Computed values

We ran PET-OMAD-S (machine-learned potential) on CuInO2 [R3m] (+0.75% uniaxial strain along [11-20]) and found that its strain-induced change in total energy is -0.118 meV/atom and its uniaxial stress σ (positive in tension) is -0.265 GPa.

We ran PBE on FeMoP$_2$ [P$\bar{3}$m1] and found that its electronic density of states near the Fermi level (within about 0.2 eV) is 0.641 states/eV per atom and its Fermi velocity averaged over the Fermi surface is 2.975 10⁵ m/s.

When BaMgS2 [R-3m] is calculated with MACE-MPA-0 (machine-learned potential), the volume is 25 Å3/atom.

We ran r2SCAN on ITl [F$\bar{4}$3m] (remark: doubtful: it includes the strain energy of another functional's geometry) and found that its formation energy from the elements is -0.7 eV atom⁻¹. As measured, ITl (Cmcm) has a formation enthalpy of -123.8 kJ/mol, or -0.6416 eV/atom (298 K).

When scheelite-type HfSiO4 [I41/a] is calculated with PBE, the ρ is 7.525 g/cm³, the mean nearest-neighbor separation is 1.746 angstrom, the a-axis lattice constant is 4.757 angstrom, the c is 10.56 angstrom and the average Si-site bond length (4 nearest neighbors) is 1.666 angstrom. In the lab, it shows a density of 7.76 g/cm³ (scheelite type) and a = 4.719, c = 10.433 Å (scheelite type).

We ran PBEsol on Ge$_5$SiSn$_2$ [I$\bar{4}$2m] (-2% equibiaxial strain in (001)) and found that its volume is 25 Å3/atom.

We ran PBE on a nanosheet of CdS$_2$Sn (with the lattice vectors of SnCdSe$_2$) (remark: doubtful) and found that its conduction band minimum below the vacuum level is 4.2 eV.

We ran SevenNet-0 (machine-learned potential) on GaInNSb [P3m1] (remark: doubtful: it relaxed to a cell whose proportions differ from the given one's by over 8%; without LO-TO splitting) and found that its top zone-centre optical mode is 361 cm^-1.

When CdPbSe$_2$ [P3m1] is calculated with PBE (remark: doubtful: it includes the strain energy of another functional's geometry), the formation energy from the elements is -0.5 eV atom⁻¹.

We ran HSE06 on Al$_8$As$_5$P$_3$ [P2] and found that its computed band gap E$_g$ is 2.1 eV.

We ran GLLB-SC on As$_2$S$_3$ [P$\bar{1}$] and found that its electron effective mass is 0.65 m₀.

We ran PBE on CdMg$_3$O$_4$ [Pm$\bar{3}$m] (remark: doubtful) and found that its hole eff. mass (directional harmonic avg.) is 0.738 m₀.

When InLiO [P4/mmm] (-1.5% equibiaxial strain in (001)) is calculated with PBEsol, the computed band gap E$_g$ is 0.0 eV.

We ran r2SCAN on KNaNiF4 [Fmm2] (-1% biaxial strain in the (001) plane) and found that its net spin moment is 0.0 μB per atom.

When MgNb$_2$O$_9$Sr$_3$ [P$\bar{3}$m1] (with the lattice vectors of Ba$_3$MgNb$_2$O$_9$) is calculated with r2SCAN (remark: without LO-TO splitting), the top zone-centre optical mode is 792 cm^-1.

When Bi$_2$CrV [P$\bar{3}$m1] (-0.8% equibiaxial strain in (0001)) is calculated with PBEsol, the electronic density of states near the Fermi level (within about 0.2 eV) is 0.884 states/eV per atom, the spin polarization near the Fermi level is 55.32 %, the largest atomic spin magnetic moment is 2.980 μ_B, the strain-induced change in total energy is 0.928 meV/atom and the average in-plane stress (tensile positive) is -0.821 GPa.

When AlIn$_2$PSb$_2$ [I$\bar{4}$m2] is calculated with WC, the formation energy from the elements is -0.1 eV atom⁻¹.

When InN$_2$Sc [R$\bar{3}$m] is calculated with SCAN, the hole eff. mass (directional harmonic avg.) is 0.420 m₀.

We ran PBE on ScInO3 [R32] (remark: doubtful: it includes the strain energy of another functional's geometry) and found that its formation energy from the elements is -2.5 eV atom⁻¹.

When InSbTe$_3$ [C2/m] is calculated with PBE+D3(BJ), the electronic density of states near the Fermi level (within about 0.2 eV) is 0.330 states/eV per atom.

When cubic N$_4$Si$_3$ is calculated with LDA, the ΔE relative to P31c is 66.77 meV/atom.

When Ag$_2$GaTe$_4$V [I$\bar{4}$] is calculated with LDA, the net spin moment is 0.2 μB per atom.

When CdO$_3$Si [R$\bar{3}$c] is calculated with rSCAN, the volume is 9 Å3/atom. Experimentally, CdO3Si (P21/c) has a volume of 12.62 Å³/atom (293 K, diffraction).

We ran PET-OMat-S (machine-learned potential) on α-AlF3 [R-3c] (+2% biaxial strain in the (0001) plane) and found that its volume is 12 Å3/atom. Experiment gives unstrained AlF3 (R-3c) a volume of 10.92 Å³/atom (diffraction).